When C54 TiSi2 (No. 70) is calculated with DFT (PBEsol), the energy of formation is -0.67 eV per atom. Experimentally, TiSi2 (Fddd) has a formation enthalpy of -42.9 kcal/mol (orthorhombic).
When the (110) GeSe2 surface (No. 205) (slab thickness = 9.6 Å) is calculated with DFT-LDA (remark: doubtful: it includes the strain energy of another functional's geometry), the surface energy is 0.34 J/m².
We ran PBE+D3(BJ) on a sheet of 1T-PtSe2 (P-3m1) (2 layers) and found that its cleavage energy is 0.70 J/m².
When HfSnO4 (No. 65) is calculated with PBE0@PBE, the theoretical band gap is 4.65 eV.
We ran HSE06 hybrid DFT on the (010) surface of Si2GeN4 (P21/m) (7.5 Å film) and found that its ionization potential is 6.65 eV.
When a free-standing 2D crystal of NbSnS4 (No. 10) (N = 2 layers) is calculated with DFT-LDA, the work function is 5.99 eV.
We ran PET-OMAD-S (machine-learned potential) on Ag incorporated on the Cu sublattice in Al2Cu (No. 164) (biaxial ε_∥ = +2% in (0001) ({111} in cubic indices), 1/9 substitution) and found that its substitution energy is 0.17 eV.
We ran DFT (PBE) on ZnCdSSe (No. 24) and found that its theoretical band gap is 1.00 eV. In experiments on Cd0.5Zn0.5S0.5Se0.5 (wurtzite, P63mc), the band gap is 2.43 eV (film, 300 K, optical transmission).
When the (001) MgTa2O6 surface (No. 136) (slab thickness = 9.2 Å) is calculated with DFT-LDA, the ionization potential is 7.87 eV.
We ran PET-OMat-S (machine-learned potential) on the (100) FeCo2Ni surface (No. 119) (slab thickness = 5.2 Å) and found that its surface energy is 2.55 J/m².
We ran MS2 on a free-standing 2D crystal of 2H-WSSe (N = 2 layers) (remark: doubtful) and found that its electron affinity is 3.35 eV.
When Nb incorporated on the Zr sublattice (site 1 of 2) in HfZr3O8 (No. 111) (1-in-6 replacement) is calculated with DFT (PBE), the net spin moment of the cell is 1 μB.